Ta2O5 (Pmmn) was studied in HSE06, where its theoretical min. direct gap equals 4.58 eV, its theoretical band-gap energy (incl. SOC) equals 3.90 eV, its density equals 7.61 g/cc and its formation energy ΔE_cp relative to the most competing phases equals -114 meV per atom. In the lab, Ta2O5 (Amm2) shows a band gap of 4.0 eV (powder, diffuse reflectance). In the lab, Ta2O5 (phase not stated) shows a density of 8.2 g/cm³ (given as specific gravity).